First-principles data

rhombohedral AlInAsSb (space group R3m), ε_[0001] = -1%, uniaxial / PBE / softest optical mode frequency at q = 0 (negative if unstable) 44.51 cm^-1
cubic HfFe2O4 (space group Fd-3m) / PET-OMat-S (machine-learned potential) / softest optical mode frequency at q = 0 (negative if unstable) 122.5 cm^-1
rock-salt InN (space group Fm-3m), (001) biaxial strain, ε = -1.5% / GFN1-xTB (tight binding) / softest optical mode frequency at q = 0 (negative if unstable) 233.2 cm^-1
NiSi (space group Pmmn), -3% uniaxial strain along [001] / r²SCAN / softest optical mode frequency at q = 0 (negative if unstable) 194.0 cm^-1
rhombohedral HgMgS2 (space group R3m), ε_[11-20] = -0.8%, uniaxial / PET-MAD-S 1.6 (machine-learned potential) / softest optical mode frequency at q = 0 (negative if unstable) 46.10 cm^-1
LiAg2Al (space group P4/mmm), +0.5% biaxial strain in the (001) plane / BLYP / softest optical mode frequency at q = 0 (negative if unstable) 69.05 cm^-1
tetragonal AlCuO2 (space group P4mm) / LDA / softest optical mode frequency at q = 0 (negative if unstable) -341.1 cm^-1
cubic AlMn3Ir4 (space group Im-3m) / PBEsol / softest optical mode frequency at q = 0 (negative if unstable) 101.2 cm^-1
rhombohedral SnZn2GeO6 (space group R3) / SevenNet-l3i5 (machine-learned potential) / softest optical mode frequency at q = 0 (negative if unstable) 107.9 cm^-1
HfZrN2 (space group P4/mmm), +2% uniaxial strain along [100] / SevenNet-0 (machine-learned potential) / softest optical mode frequency at q = 0 (negative if unstable) 40.21 cm^-1
tetragonal Pd2NCl (space group P-4m2) / LDA / softest optical mode frequency at q = 0 (negative if unstable) 113.3 cm^-1
monoclinic In2CuNi (space group C2/m) / PET-OMat-S (machine-learned potential) / softest optical mode frequency at q = 0 (negative if unstable) 33.77 cm^-1
4H-SiC, (0001) biaxial strain, ε∥ = +4.5%, ε⊥ = 0 / PBEsol / softest optical mode frequency at q = 0 (negative if unstable) 187.6 cm^-1 / average ε∞ 7.496 [experiment: unstrained SiC (4-layer polytype, P63mc): electronic permittivity = 6.78 (along c, fit to measured refractive indices)]
TiGeSi4N8 (space group I-4) / GFN1-xTB (tight binding) / softest optical mode frequency at q = 0 (negative if unstable) 165.3 cm^-1
HfSTe, two-dimensional (2D) nanosheet, biaxially strained in plane by +2.25% / PBEsol / softest optical mode frequency at q = 0 (negative if unstable) 78.83 cm^-1
In2Al2As3Sb (space group R3m) / SevenNet-0 (machine-learned potential) / softest optical mode frequency at q = 0 (negative if unstable) 35.19 cm^-1
α-quartz SiO2 / PBEsol / softest optical mode frequency at q = 0 (negative if unstable) 121.4 cm^-1 / average ε∞ 2.481 [experiment: electronic permittivity = 2.4 (α-quartz)]
Hf2PtNiGe2 (space group P-4m2), +2% biaxial strain in the (001) plane / PBE / softest optical mode frequency at q = 0 (negative if unstable) 100.2 cm^-1
tetragonal AlGa2Sb3 (space group I-4m2) / PBEsol / softest optical mode frequency at q = 0 (negative if unstable) 48.28 cm^-1
rhombohedral Ga7Sb4As3 (space group R3m) / PET-OMAD-S (machine-learned potential) / softest optical mode frequency at q = 0 (negative if unstable) 27.72 cm^-1
L12 PtFe3 (space group Pm-3m), (001) biaxial strain, ε = +1% / CHGNet 0.3.0 (machine-learned potential) / softest optical mode frequency at q = 0 (negative if unstable) -46.40 cm^-1
rhombohedral GaInAsSb (space group R3m), (0001) biaxial strain, ε = +2.4% / PBE / softest optical mode frequency at q = 0 (negative if unstable) 40.99 cm^-1
trigonal Al3As2Sb (space group P3m1), (0001) biaxial strain, ε = -0.5% / PBEsol / softest optical mode frequency at q = 0 (negative if unstable) 35.11 cm^-1
orthorhombic TiSiO4 (space group Cmmm), (010) biaxial strain, ε = -1.6% / PBE / softest optical mode frequency at q = 0 (negative if unstable) 147.3 cm^-1